DFT results

We ran DFT (LDA) on Mg substituting for Li (site 1 of 2) in Li2ZrTeO6 [R3] (1 in 8) and found that its calculated maximum gap around the Fermi energy is 2.046 eV and its calculated HOMO-LUMO gap is 0.000 eV. When undoped Li2ZrTeO6 (R3) is measured, the band gap is 4.06 eV. When GeBiSbTe4 [R3m, No. 160] is calculated with HSEsol, the calculated maximum gap around the Fermi energy is 0.748 eV and the calculated HOMO-LUMO gap is 0.748 eV. Experimentally, GeBiSbTe4 (trigonal, R-3m) has a band gap of 0.2 eV. When N substituting for O (site 1 of 3) in Si2CO6 [C2] (4.17% N) is calculated with DFT (LDA), the calculated maximum gap around the Fermi energy is 4.919 eV and the calculated HOMO-LUMO gap is 0.664 eV. We ran PW91 on Y<sub>2</sub>Sc<sub>2</sub>InN<sub>5</sub> [C2/m] and found that its calculated maximum gap around the Fermi energy is 0.768 eV and its calculated HOMO-LUMO gap is 0.768 eV. When the S<sub>N</sub> defect (next to 1 Ge and 2 Sn) in Sn<sub>3</sub>Ge<sub>3</sub>N<sub>8</sub> [P-6] (on 1 of 16 sublattice sites) is calculated with DFT (LDA), the calculated maximum gap around the Fermi energy is 0.477 eV and the calculated HOMO-LUMO gap is 0.000 eV. We ran DFT (LDA) on the Si<sub>Hf</sub> defect (site 2 of 2) in Hf<sub>3</sub>ZrO<sub>8</sub> [I-42m] (doped with 16.7% silicon) and found that its calculated maximum gap around the Fermi energy is 3.928 eV and its calculated HOMO-LUMO gap is 3.928 eV. When the neutral In<sub>Al</sub> defect (next to 4 As) in In<sub>4</sub>Al<sub>2</sub>As<sub>5</sub>Sb [Cm] (36-atom supercell) is calculated with DFT-HSE06, the calculated maximum gap around the Fermi energy is 0.997 eV and the calculated HOMO-LUMO gap is 0.997 eV. When the neutral Si<sub>C</sub> defect (site 1 of 3) in SnSi<sub>4</sub>C<sub>5</sub> [I-4m2] (50-atom supercell) is calculated with HSE06@PBE, the calculated maximum gap around the Fermi energy is 1.773 eV and the calculated HOMO-LUMO gap is 1.773 eV. We ran PBE0@PBE on the neutral V<sub>B</sub> defect in cristobalite-type boron arsenate [I-4] (30-atom supercell) and found that its calculated maximum gap around the Fermi energy is 4.127 eV, its calculated HOMO-LUMO gap is 4.127 eV, its cell spin magnetic moment is 1 Bohr magnetons and its maximum atom-resolved spin moment is 0.287 Bohr magnetons. When Cs substituting for K (20-fold site) in K3NaS2O8 [P-3m1] (1 in 9) is calculated with DFT-PBEsol, the calculated maximum gap around the Fermi energy is 5.380 eV and the calculated HOMO-LUMO gap is 5.380 eV. When Sb substituting for Te in K2Te [Fm-3m] (1 in 8) is calculated with DFT-r2SCAN, the calculated maximum gap around the Fermi energy is 1.645 eV and the calculated HOMO-LUMO gap is 0.000 eV. When ZrGe<sub>5</sub>N<sub>8</sub> [R-3m] is calculated with HSE06@PBE, the calculated maximum gap around the Fermi energy is 2.241 eV and the calculated HOMO-LUMO gap is 2.241 eV. We ran PBEsol+D3(BJ) on the neutral V<sub>Si</sub> defect (site 2 of 5) in 15R-silicon carbide [R3m] (70-atom supercell) (remark: doubtful) and found that its calculated maximum gap around the Fermi energy is 0.713 eV. In experiments on undoped SiC (15R, R3m), the band gap is 3.0 eV (indirect). We ran r²SCAN+rVV10 on the Br<sub>S</sub> defect (site 3 of 3) in Sn<sub>2</sub>S<sub>3</sub>Se [P3m1] (on 1 of 12 sublattice sites) and found that its calculated maximum gap around the Fermi energy is 0.752 eV and its calculated HOMO-LUMO gap is 0.000 eV. When the Ge<sub>Si</sub> defect (site 1 of 2) in silica [P2<sub>1</sub>2<sub>1</sub>2<sub>1</sub>] (on 1 of 8 sublattice sites) is calculated with HSE06@PBE, the calculated maximum gap around the Fermi energy is 7.047 eV and the calculated HOMO-LUMO gap is 7.047 eV. Measurements on undoped SiO2 (hexagonal, P3121) find a band gap of 8.9 eV (direct). We ran DFT-PBEsol on La3ScO6 [R3] and found that its calculated maximum gap around the Fermi energy is 3.610 eV and its calculated HOMO-LUMO gap is 3.610 eV. When the neutral V<sub>O</sub> defect (next to 1 Ti and 2 Zr) in zirconium titanate [Pmc2<sub>1</sub>] (24-atom supercell) is calculated with DFT (LDA), the calculated maximum gap around the Fermi energy is 2.152 eV and the calculated HOMO-LUMO gap is 0.455 eV. As measured, undoped ZrTiO4 (alloy, Pbcn) has a band gap of 3.65 eV (diffuse reflectance at room temperature). When γ-magnesium orthogermanate is calculated with HSE06@PBE, the calculated maximum gap around the Fermi energy is 5.197 eV and the calculated HOMO-LUMO gap is 5.197 eV. As measured, Mg2GeO4 (spinel, Fd-3m) has an optical gap of 5.1 eV (film, spectroscopic ellipsometry). When the neutral Li<sub>i</sub> defect in ScInN<sub>2</sub> [R-3m] (biaxially strained by +1.6% in the (0001) plane ({111} in cubic notation), cell of 28 atoms) is calculated with DFT-r2SCAN, the calculated maximum gap around the Fermi energy is 2.535 eV and the calculated HOMO-LUMO gap is 0.000 eV. When a sheet of GeAsSe is calculated with DFT-PBE, the calculated maximum gap around the Fermi energy is 1.756 eV and the calculated HOMO-LUMO gap is 1.756 eV. When the neutral Al<sub>In</sub> defect in InAlPSb [P3m1] (36-atom supercell) is calculated with PBE0, the calculated maximum gap around the Fermi energy is 1.627 eV and the calculated HOMO-LUMO gap is 1.627 eV. We ran DFT-PBEsol on the neutral V<sub>F</sub> defect (next to 1 Mn and 2 Ni) in MnNiF<sub>4</sub> [Cmmm] (24-atom supercell) (remark: not the ground state; doubtful) and found that its calculated maximum gap around the Fermi energy is 0.287 eV. When InGaP<sub>2</sub> [Pmn2<sub>1</sub>] is calculated with DFT-HSE06, the calculated maximum gap around the Fermi energy is 1.838 eV and the calculated HOMO-LUMO gap is 1.838 eV. When InGaP2 (phase not stated) is measured, the band gap is 1.8 eV. We ran TPSS on an atomically thin sheet of germanium monosulfide and found that its calculated maximum gap around the Fermi energy is 1.926 eV and its calculated HOMO-LUMO gap is 1.926 eV.